{"compound": "Sb2Se2S", "system": "two-dimensional (2D) nanosheet", "method": "r²SCAN", "remark": "doubtful", "ionization potential [eV]": 5.76}
{"compound": "B2 NiAl", "space_group": "Pm-3m, no. 221", "system": "Li replacing Al, 1-in-16 replacement", "method": "PET-OMAD-S (machine-learned potential)", "substitution energy [eV]": 0.83}
{"compound": "Si7C", "space_group": "P-43m, no. 215", "method": "LDA", "density of states within about 0.4 eV of the Fermi level [states/eV per atom]": 0.076}
{"compound": "AlVO4", "space_group": "I-4m2, no. 119", "system": "(1 0 0) surface, 7.4 Å thin film", "method": "GGA-PBE", "surface energy [J/m2]": 0.09}
{"compound": "CaCdGeP2", "space_group": "P63mc, no. 186", "system": "(11-20) surface, 7.9 Å thin film", "method": "GGA-PBEsol", "ionization potential [eV]": 4.62}
{"compound": "cubic ZrN", "system": "(1 1 0) surface, 9.6 Å thin film", "method": "AM05", "work function [eV]": 2.08, "measured": "ZrN (Fm-3m): work function = 3.9 eV"}
{"compound": "LaYO3", "space_group": "P3m1, no. 156", "system": "(11-20) surface, 3.8 Å thin film", "method": "BLYP", "electron affinity [eV]": 1.42}
{"compound": "PdNiAl3", "space_group": "P3m1, no. 156", "system": "(11-20) surface, 8.1 Å thin film", "method": "GGA-PBE", "work function [eV]": 4.42}
{"compound": "S", "space_group": "Pm-3m, no. 221", "method": "PBE+D3(BJ)", "volume [Å³/atom]": 16.6, "measured": "S (Fddd): volume = 25.76 Å³/atom (298 K, diffraction)"}
{"compound": "PtSSe", "space_group": "P21/m, no. 11", "method": "r2SCAN+D3(BJ)", "mean spacing of the layers [Å]": 5.215}
{"compound": "Ga2AlAs3", "space_group": "Cm, no. 8", "system": "Zn replacing Ga, 1-in-10 replacement", "method": "PET-OMAD-S+D3(BJ) (machine-learned potential)", "substitution energy [eV]": 0.65}
{"compound": "anatase-type SnO2", "system": "(1 0 0) surface, 6.0 Å thin film", "method": "LDA", "surface energy [J/m2]": 1.28}
{"compound": "ordered Sn0.75Ge0.25O2", "space_group": "Cmmm, no. 65", "system": "neutral missing Sn atom (site 1 of 2), 24 atoms per supercell, pure elements as reference", "method": "r²SCAN", "remark": "doubtful: it includes the strain energy of another functional's geometry", "formation energy [eV]": 12.27}
{"compound": "Be2GaTi3", "space_group": "P-3m1, no. 164", "system": "(10-10) surface, 11.0 Å thin film", "method": "GGA-PBE", "remark": "doubtful: it includes the strain energy of another functional's geometry", "surface energy [J/m2]": 2.07}
{"compound": "AcN", "space_group": "P63mc, no. 186", "system": "(10-10) surface, 14.7 Å thin film", "method": "r²SCAN", "mean distance to the nearest neighbour [Å]": 2.458, "distance between the film's outermost nuclei [Å]": 12.39, "shortest distance between two atoms [Å]": 2.286}
{"compound": "ordered Zr0.5Ti0.5O2", "space_group": "I-4m2, no. 119", "system": "(1 0 0) surface, 5.9 Å thin film", "method": "PET-MAD-S 1.6 (machine-learned potential)", "surface energy [J/m2]": 0.90}
{"compound": "PtTe", "space_group": "R-3m", "system": "neutral Pt-on-Te antisite, 28-atom cell, Te-rich", "method": "PET-OMat-S (machine-learned potential)", "formation energy [eV]": 2.91}
{"compound": "PdNi", "space_group": "R-3m", "system": "(11-20) surface, 6.6 Å film", "method": "GGA-PBEsol", "mean distance to the nearest neighbour [Å]": 2.482, "distance between the film's outermost nuclei [Å]": 5.346, "shortest distance between two atoms [Å]": 2.371}
{"compound": "PtPdSe4", "space_group": "P2/m, no. 10", "system": "neutral Pd on the Se site (next to 2 Pd and 1 Pt), 24 atoms per supercell", "method": "rVV10", "mean outward shift of the defect site's first shell of neighbours [Å]": -0.039, "largest shift of a host atom [Å]": 0.468}
{"compound": "BaCdPF", "space_group": "P4/nmm, no. 129", "system": "(1 0 0) surface, 6.6 Å thin film", "method": "HSE", "ionization potential [eV]": 4.07}
{"compound": "HfTi2Ta2NbN6", "space_group": "Pmm2, no. 25", "method": "r²SCAN", "volume [Å³/atom]": 10.5}
{"compound": "NbS2", "space_group": "P63/mmc, no. 194", "system": "neutral missing S atom, 24 atoms per supercell", "method": "PBE+D3(BJ)", "mean outward shift of the defect site's first shell of neighbours [Å]": 0.153, "largest shift of a host atom [Å]": 0.363}
{"compound": "delafossite PdCoO2", "system": "(11-20) surface, 5.6 Å thin film", "method": "GGA-PBEsol", "mean distance to the nearest neighbour [Å]": 1.867, "distance between the film's outermost nuclei [Å]": 4.186, "shortest distance between two atoms [Å]": 1.821}
{"compound": "ordered Si0.5Ge0.375Sn0.125", "space_group": "P3m1, no. 156", "system": "neutral missing Si atom (next to 4 Si), 32 atoms per supercell", "method": "GGA-PBE", "mean outward shift of the defect site's first shell of neighbours [Å]": -0.029, "largest shift of a host atom [Å]": 0.433}
{"compound": "LaRu3B2", "space_group": "P6/mmm", "method": "r²SCAN", "density of states within about 0.4 eV of the Fermi level [states/eV per atom]": 0.676}
{"compound": "SnOS", "space_group": "P213, no. 198", "system": "(0 0 1) surface, 5.7 Å thin film", "method": "HSE06@PBE", "electron affinity [eV]": 5.32}
{"compound": "TiVGe2Si2", "space_group": "F222, no. 22", "system": "(1 1 0) surface, 8.2 Å thin film", "method": "r²SCAN", "surface energy [J/m2]": 2.06}
{"compound": "InGa2SbAs2", "space_group": "P3m1, no. 156", "system": "(11-20) surface, 6.4 Å thin film", "method": "r²SCAN", "electron affinity [eV]": 4.49}
{"compound": "MnFe2Co", "space_group": "P4mm, no. 99", "method": "GGA-PBEsol", "lattice constant a [Å]": 2.787, "lattice constant c [Å]": 5.605}
{"compound": "Sb2S2Te", "space_group": "Cm, no. 8", "method": "LDA", "calculated band gap [eV]": 0.34}
{"compound": "KFeSe2", "space_group": "C2, no. 5", "system": "neutral missing Se atom, 32 atoms per supercell", "method": "r²SCAN", "mean outward shift of the defect site's first shell of neighbours [Å]": 0.368, "largest shift of a host atom [Å]": 0.397}
{"compound": "TiSiC2", "space_group": "R3m, no. 160", "system": "Sb replacing Si, 1-in-7 replacement", "method": "r²SCAN", "remark": "doubtful: the moment doesn't fit the electron count, so bands are partly filled on this k-mesh", "calculated widest gap near the Fermi level [eV]": 1.479, "calculated gap between filled and empty levels [eV]": 0.000}